Formula & Space group & Case & Functional & Remark & Result & experiment \\
\hline
CaCrSnO$_5$ & C2/c, No. 15 & - & r²SCAN & - & net magnetic moment μ 0.2 μB/atom & - \\
Pb$_7$C & Amm2, No. 38 & - & r²SCAN & - & average volume per atom 33 A^3/atom & - \\
MoAs & P6$_3$/mmc, No. 194 & - & vdW-DF & - & electronic density of states near the Fermi level (within about 0.4 eV) 0.542 states/eV per atom & - \\
CaMnAsBi & I4/mmm, No. 139 & (001) in-plane biaxial strain of +3% & GGA-PBE & - & net magnetic moment μ 0.0 μB/atom & - \\
6H-SiC & P6$_3$mc, No. 186 & (0001) in-plane biaxial strain of -1.6% & GGA-PBE & - & cell length a 3.050 Å; c-axis length 15.26 Å; density ρ 3.249 g cm⁻³; mean nearest-neighbour distance 1.875 Å; minimum distance from C to its nearest neighbors 1.875 Å; longest C–X distance (X = first-shell neighbor) 1.902 Å & unstrained SiC (6H hexagonal, P63mc): a = 3.081, c = 15.127 Å (300 K, synchrotron powder XRD); unstrained SiC (6H, P63mc): density 3.211 g/cm³ (theoretical full density) \\
Rb$_2$In$_2$V$_2$O$_7$ & P-31m, No. 162 & - & PBE+U & - & maximum local spin moment 1.890 μ_B & - \\
ZrSnSSe$_3$ & P3m1, No. 156 & (0001) in-plane biaxial strain of +2% & HSE & - & computed electronic band gap 1.0 eV & - \\
Ba2FeSnO6 & P4/mmm & -0.75% uniaxial strain along [001] & GGA-PBEsol & - & average volume per atom 13 A^3/atom & - \\
Ni2SeTe & P-3m1 & - & SCAN & doubtful: it includes the strain energy of another functional's geometry & E$_{form}$ -0.2 eV per atom & - \\
WMoTe4 & P-6m2 & -0.8% uniaxial strain along [1-100] & rVV10 & - & lowest optical phonon frequency at Γ (imaginary shown as negative) 21.86 cm^-1 & - \\
Sn2Ge2Se3Te & P4/mmm & at 2 GPa & WC & - & average volume per atom 24 A^3/atom & - \\
ZrMnAuIn & P4mm & +2% biaxial strain in the (110) plane & SevenNet-l3i5 (machine-learned potential) & doubtful: it relaxed to a cell whose proportions differ from the given one's by over 8% & average volume per atom 19 A^3/atom & - \\
SrIn$_2$ & P6/mmm, No. 191 & - & GGA-PBEsol & doubtful: it relaxed to a cell whose proportions differ from the given one's by over 8% & incompressibility 34 GPa & - \\
NbTaCSi & R3m, No. 160 & at 10 GPa & GGA-PBEsol & - & average volume per atom 13 A^3/atom & - \\
ZnWO4 & - & sheet, +2% biaxial strain in its plane & GGA-PBEsol & - & energy difference ΔE with respect to the unstrained lattice 6.105 meV/atom; average in-plane stress σ$_{2D}$ (+ tensile, − compressive) 3.201 N/m & - \\
ordered Ga$_{0.5}$Al$_{0.5}$As$_{0.25}$P$_{0.75}$ & Fmm2, No. 42 & ε_[010] = +1%, uniaxial & PBE+D4 & doubtful: the k-points may have missed a band edge, or a crossing of bands & electron effective mass 0.29 mₑ & - \\
Ta2Si & I4/mcm & -1% biaxial strain in the (100) plane & DFT-LDA & without LO-TO splitting & top zone-centre optical mode 457 cm^-1 & - \\
In4Al2P3Sb3 & P3m1 & - & LAK & doubtful: the gap is so narrow that the bands may be inverted & harmonic mean of the directional hole effective masses 0.194 mₑ & - \\
Rb$_3$CrF$_6$ & I4/mmm, No. 139 & - & PBE+U & doubtful & electron effective mass 2.38 mₑ & - \\
rock-salt GeTe & - & - & optB88-vdW & - & average volume per atom 28 A^3/atom & volume 27.27 Å³/atom (diffraction) \\
ordered PbZr$_{0.5}$Ti$_{0.5}$O$_3$ & Pmm2, No. 25 & - & PBE0 & - & computed lowest direct bandgap 4.341 eV & - \\
Sn$_3$As$_4$ & I-43d, No. 220 & at 20 GPa & PET-OMAD-S (machine-learned potential) & - & average volume per atom 18 A^3/atom & - \\
ordered Mg$_{0.5}$Zn$_{0.5}$O & R3m, No. 160 & (10-10) in-plane biaxial strain of +2% & PET-MAD-S 1.6 (machine-learned potential) & - & average volume per atom 12 A^3/atom & - \\
NiCl$_2$ & - & nanosheet, biaxially strained in plane by +2.4% & HSE & - & maximum local spin moment 1.599 μ_B & - \\